Te2GeO6 (space group P21/c), (010) surface, 6.9 Å film by DFT (PBEsol) -> surface energy per unit area 0.50 J m⁻²
ordered Hf0.25Zr0.75 (space group P6_3/mmc) by DFT (PBEsol) -> volume 22.2 Å³/atom
Al2PbGeI2 (space group P3m1) by PBE+D3(BJ) -> DOS near E_F (about ±0.2 eV) 0.290 states/eV per atom
BaRhAgAs2(100) (space group I-4m2), 6.7 Å thick layer by DFT (PBEsol) -> work function φ 3.54 eV
Ga5AlP3As3 (space group P1), neutral Al on the P site (site 3 of 3), supercell size: 36 atoms by r2SCAN+rVV10 (remark: doubtful: the moment doesn't fit the electron count, so bands are partly filled on this k-mesh) -> computed max. energy gap near E_F 0.963 eV, computed E_LUMO − E_HOMO 0.000 eV
ScInN2 (space group Pmm2), neutral Sc vacancy (site 1 of 3), 24-atom cell by WC (remark: doubtful: the moment doesn't fit the electron count, so bands are partly filled on this k-mesh) -> total spin magnetic moment of the cell 2.496 μB, largest local magnetic moment (spin contribution) 0.381 μB
ZrSn2S6, 2D sheet by DFT (PBEsol) -> ΔE_f -0.76 eV per atom
ordered Ge0.25Si0.75O2 (space group Cmmm) by DFT (PBEsol) -> cell length a 5.991 Å, b lattice parameter 6.037 Å, lattice constant c 5.468 Å
La2YScO6 (space group Pm) by DFT (PBE) -> G_H 32.05 GPa, Young's modulus E in the Hill approximation 82.27 GPa, maximum zone-centre phonon frequency ω_max of the modelled cell 566.1 1/cm, ν (Hill average) 0.283, longitudinal wave velocity of the polycrystalline aggregate 4.592 km s⁻¹, transverse sound velocity v_t of the polycrystalline aggregate 2.525 km s⁻¹
Cs2PtCl5F (space group I4mm) by DFT (PBEsol) -> ΔE_f -1.49 eV per atom
TiGeSi, (010) slab, around 8 Å in thickness, indices relative to the ordered structure's axes, outermost Ge exchanged for Sn by DFT-LDA -> computed band gap 0.00 eV
ordered Cd0.25Zn0.75S (space group P3m1) by PBE0@PBE -> computed max. energy gap near E_F 3.279 eV, computed E_LUMO − E_HOMO 3.279 eV [experiment: Cd0.25Zn0.75S (alloy, P63mc): band gap = 3.2 eV (film, optical absorption)]
CoNiGeSi, (001) slab, around 9 Å in thickness, indices relative to the ordered structure's axes, outermost Co exchanged for Ir by DFT (PBEsol) -> work function φ 4.61 eV
ordered Mg0.5Hg0.5S (space group R3m), neutral Mg vacancy, 28-atom cell, μ_i = μ_i(pure element) by MACE-MPA-0+D3(BJ) (machine-learned potential) -> E_form 4.82 eV
ordered Ge0.5Si0.5O2(110) (space group C222_1), 15.0 Å thick layer by HSE06@PBE -> ionization potential 9.68 eV
rock-salt CsCl(001), 10.3 Å thick layer by DFT (PBE) (remark: doubtful: it includes the strain energy of another functional's geometry) -> surface energy per unit area 0.08 J m⁻²
Sn2SiGeC4 (space group P-4m2) by DFT (PBEsol) -> cell length a 3.347 Å, lattice constant c 9.538 Å
L12 Fe3Ni (space group Pm-3m), (111) surface, 8.0 Å film by DFT (PBEsol) -> magnetic moment 1.99 Bohr magnetons per atom
InAlO3 (space group P6_3/mmc), neutral Al vacancy, 30-atom cell, μ_i = μ_i(pure element) by r2SCAN meta-GGA (remark: doubtful: it includes the strain energy of another functional's geometry) -> E_form 12.53 eV
3C-SiC(110) (space group F-43m), 15.4 Å slab, dangling bonds saturated with H by HSE06+D3(BJ) -> E_vac − E_CBM 3.11 eV
gamma-Y2Si2O7 by HSE06@PBE -> computed max. energy gap near E_F 6.830 eV, computed E_LUMO − E_HOMO 6.830 eV
CaMgSi, (010) slab, thickness: approx. 9 Å by DFT (PBEsol) -> ionization potential 3.35 eV
WMoB4 (space group R3m), S substituting for B (site 2 of 4), 1 in 16 by DFT (PBEsol) -> DOS near E_F (about ±0.4 eV) 0.256 states/eV per atom
hcp Ag(11-20), 7.3 Å thick layer by DFT-LDA (remark: doubtful) -> DOS near E_F (about ±0.2 eV) 0.252 states/eV per atom